We ran HSE06 hybrid DFT on cubic TiIrCoAl [F$\bar{4}$3m] (at 8 GPa) and found that its cell volume per atom is 13 A^3/atom.
We ran PET-OMat-S (machine-learned potential) on monoclinic Nb$_{3}$Al$_{5}$As [C2] and found that its cell volume per atom is 17 A^3/atom.
When monoclinic Al$_{3}$GaP$_{2}$Sb$_{2}$ [Pm] is calculated with HSE06 hybrid DFT, the cell volume per atom is 24 A^3/atom.
We ran DFT (PBEsol) on K4Ca4Bi3As [I4mm] and found that its cell volume per atom is 38 A^3/atom.
When SnO [Pmn21] (-2% biaxial strain in the (001) plane) is calculated with r²SCAN+rVV10, the cell volume per atom is 19 A^3/atom. As measured, unstrained SnO (P4/nmm) has a volume of 17.46 Å³/atom (diffraction).
When rhombohedral ZnRhF$_{6}$ [R$\bar{3}$] is calculated with r²SCAN+rVV10, the cell volume per atom is 12 A^3/atom.
We ran r2SCAN meta-GGA on RhNiCuAl3 [Amm2] and found that its cell volume per atom is 13 A^3/atom.
We ran PET-MAD-S 1.6 (machine-learned potential) on tetragonal MgAu$_{2}$SnTe$_{4}$ [I$\bar{4}$] and found that its cell volume per atom is 33 A^3/atom.
We ran CHGNet 0.3.0 (machine-learned potential) on tetragonal NaAgAl$_{2}$S$_{4}$ [I$\bar{4}$] (+1% isotropic strain within the (001) plane) and found that its cell volume per atom is 22 A^3/atom.
When trigonal CaMg$_{2}$P$_{2}$ [P$\bar{3}$m1] is calculated with DFT (PBEsol), the cell volume per atom is 21 A^3/atom.
We ran SevenNet-l3i5 (machine-learned potential) on hexagonal CsEuS$_{2}$ [P6$_{3}$/mmc] and found that its cell volume per atom is 32 A^3/atom.
When Co2B [I4/mcm] (+0.8% biaxial strain in the (001) plane) is calculated with HSE06 hybrid DFT, the cell volume per atom is 9 A^3/atom. Measurements on unstrained Co2B (I4/mcm) find a volume of 8.85 Å³/atom (diffraction).
When TaTi2Mo9 [Immm] is calculated with r2SCAN meta-GGA, the cell volume per atom is 16 A^3/atom.
We ran HSE06 hybrid DFT on rhombohedral Al$_{5}$Bi$_{2}$AsSb$_{2}$ [R3m] and found that its cell volume per atom is 29 A^3/atom.
We ran DFT (PBEsol) on orthorhombic YRhIn$_{2}$ [Cmcm] (+0.8% isotropic strain within the (100) plane) and found that its cell volume per atom is 21 A^3/atom.
When monoclinic Sc$_{2}$InYN$_{4}$ [C2/m] is calculated with DFT (PBEsol), the cell volume per atom is 12 A^3/atom.
When cubic AgTeF$_{6}$ [Fm$\bar{3}$m] is calculated with r²SCAN-L, the cell volume per atom is 20 A^3/atom.
When monoclinic SrTeF$_{6}$ [C2/m] is calculated with DFT (PBEsol), the cell volume per atom is 22 A^3/atom.
We ran DFT (PBEsol) on hexagonal MoP [P6$_{3}$/mmc] and found that its cell volume per atom is 14 A^3/atom. As measured, MoP (P-6m2) has a volume of 14.35 Å³/atom (diffraction).
When Sc6CuAuIn4 [I4/mmm] (+3% biaxial strain in the (001) plane) is calculated with r²SCAN+D3(BJ)-ATM, the cell volume per atom is 21 A^3/atom.
When rhombohedral LiLuC$_{2}$O$_{6}$ [R$\bar{3}$] (ε_[0001] = +2.4%, uniaxial) is calculated with r²SCAN+D4, the cell volume per atom is 10 A^3/atom.
We ran GFN1-xTB (tight binding) on cubic PdCu$_{7}$ [Fm$\bar{3}$m] and found that its cell volume per atom is 14 A^3/atom.
When Sc2NbZn [P4/mmm] (-2.4% biaxial strain in the (100) plane) is calculated with HSE06 hybrid DFT, the cell volume per atom is 19 A^3/atom.
We ran GFN1-xTB (tight binding) on InAl2As3 [Imm2] (-3.6% biaxial strain in the (001) plane) and found that its cell volume per atom is 22 A^3/atom.